[HSE06] MgAgAl4 in C2/m, (001) biaxial strain, ε = +0.8%: theoretical E_g = 0.00 eV
[B1WC] marcasite FeS2 in Pnnm, at 4 GPa: theoretical E_g = 2.24 eV
[GW (G₀W₀@r2SCAN)] Al4NP3 in P-4m2, lattice parameters set to Ga4NP3 values: theoretical E_g = 2.05 eV
[PBEsol] Pt6SiGe3 in C2/m, [100] axis strained uniaxially by +1.6%: theoretical E_g = 0.00 eV
[HSE06] CaZn2GaSi in I4mm, lattice parameters set to SrZn2GaSi values: theoretical E_g = 0.00 eV
[DD-RSH-CAM] K2TlAsCl6 in R3: theoretical E_g = 4.15 eV
[MN15-L] Hf2Ge in I4/mcm, -2% biaxial strain in the (001) plane: theoretical E_g = 0.00 eV; vs measured: unstrained Hf2Ge (I4/mcm): band gap = 0 eV (metallic, no gap)
[TM] bismuth dioxide in C2/c, [001] axis strained uniaxially by +2%: theoretical E_g = 1.31 eV; vs measured: unstrained BiO2 (C2/c): optical gap = 2.0 eV (at an unstated temperature)
[HSEsol+SOC] AgAuIn4 in P4/mmm: theoretical E_g = 0.00 eV
[DD-PBE0] thiophosphoryl fluoride in Pmn21, at p = 1.5 GPa: theoretical E_g = 8.53 eV
[WC] W3Nb in Cmcm: theoretical E_g = 0.00 eV
[HSE06] NbMnRuIr in F-43m, (111) biaxial strain, ε = +0.5%: theoretical E_g = 0.00 eV
[HSE06] LiLuS2 in P-3m1: theoretical E_g = 2.96 eV
[GW (G₀W₀@PBEsol)] Fe2AlSi in P4/mmm, (100) biaxial strain, ε = -3.6%: theoretical E_g = 0.00 eV
[LDA] InGa2S2Se in Cm: theoretical E_g = 1.16 eV
[LDA (VWN)] TiSe in P63/mmc: theoretical E_g = 0.00 eV
[HSE06] Mn2FeAl in P4/mmm (remark: doubtful: it relaxed to a cell whose proportions differ from the given one's by over 8%): theoretical E_g = 0.00 eV
[HSE06] CaRu2P2 in I4/mmm: theoretical E_g = 0.00 eV
[HSE12s] MoPt2Co in P4/mmm: theoretical E_g = 0.00 eV
[HSEsol] scandium vanadate in P2/c: theoretical E_g = 3.35 eV; vs measured: ScVO4 (I41/amd): optical gap = 3.49 eV (77 K, lowest band of the luminescence excitation spectrum)
[PBEsol] MnCoAl4 in P4/mmm: theoretical E_g = 0.00 eV
[HSE06] Cu2HgSnS2Se2 in Fmm2: theoretical E_g = 0.61 eV
[HSE06+D3(BJ)] SnSeS in P2/m: theoretical E_g = 1.51 eV; vs measured: SnSeS (alloy, P-3m1): band gap = 1.59 eV (nanostructure, diffuse reflectance)
[r2SCAN0] Cs2KAlCl6 in Fm-3m, lattice parameters set to Cs2KScCl6 values: theoretical E_g = 7.00 eV
[B3LYP] RaSrSTe in R3m: theoretical E_g = 3.02 eV
[r2SCAN] MgCd2Hg2Se5 in I-4m2, [110] axis strained uniaxially by -1.2%: theoretical E_g = 0.48 eV
[HSE06] Ba2GeO4 in I4/mmm, +2% uniaxial strain along [001], other dimensions held: theoretical E_g = 4.08 eV
[r2SCAN+D3(BJ)] Al2AsSb in R3m, under uniaxial strain of +3% in the [0001] direction, other dimensions fixed: theoretical E_g = 0.77 eV
[HISS] Cu3AsTe4 in I-42m, [100] axis strained uniaxially by +2%: theoretical E_g = 0.00 eV
[PBEsol] tetragonal strontium carbide: theoretical E_g = 1.41 eV
[N12-SX] ScAgSe2 in R3m, +3% uniaxial strain along [0001], other dimensions held: theoretical E_g = 1.65 eV
[r2SCAN+SOC] InAl2GaBAs5 in Cm: theoretical E_g = 0.87 eV